crystal	space group	case	theory	remark	result	lab value
YScAlN3	P1	point defect Ti(Sc) (site 2 of 2), 1-in-4 replacement	DFT (LDA)	doubtful: it includes the strain energy of another functional's geometry	energy of substitution 0.54 eV	-
(11-20) theta-TaN surface	P-6m2	8.8 Å thick film	DFT (PBEsol)	-	mean NN distance 2.143 Å; slab thickness between the outermost nuclei 7.138 Å; smallest interatomic separation 2.048 Å	-
(11-20) ScGaAlN3 surface	P3m1	9.2 Å thick film	HSEsol	-	electron affinity 2.99 eV	-
(100) MgCd4Se2Te3 surface	I-4m2	4.5 Å thick film	MACE-MPA-0 (machine-learned potential)	-	surface energy γ 0.19 J/m2	-
Mg2Pb	Fm-3m	Al substituting for Pb, 6.25% Al	DFT (r2SCAN)	doubtful	electronic density of states near the Fermi level (within about 0.4 eV) 0.102 states/eV per atom	-
W	-	thin (110)-oriented layer, thickness ~9 Å, In replacing the outermost W atoms	DFT (PBEsol)	-	electronic density of states near the Fermi level (within about 0.2 eV) 0.819 states/eV per atom	-
In2AlAs3	I-4m2	Si substituting for As (next to 2 Al and 2 In), 1 in 15	PBE+D3	doubtful: it includes the strain energy of another functional's geometry	energy of substitution 1.80 eV	-
SnGeSb4Te8	Cm	2D form, number of layers: 1	PBE+D3(BJ)	-	cleavage energy E_cl 0.49 J/m2	-
CoCu2Al	R-3m	point defect Vac(Cu)×, vs. pure elements, 36 atoms/cell	PET-OMat-S (machine-learned potential)	-	E_f 1.14 eV	-
WSSe	P-3m1	sheet, 2 layers	rev-vdW-DF2	-	calculated smallest direct gap 1.741 eV	WSSe (alloy, P63/mmc): optical gap = 1.77 eV (1 layer, micro-photoluminescence peak)
IrSeTe	R3	P substituting for Te (site 2 of 2), 1 in 8	PET-OMAD-S (machine-learned potential)	-	energy of substitution -0.70 eV	-
GaAl5P3As3	P3m1	point defect As(P)× (site 3 of 3), 48-site supercell	DFT (r2SCAN)	-	average displacement of first-nearest-neighbor atoms away from the defect site 0.051 Å; largest displacement magnitude among host-lattice atoms 0.061 Å	-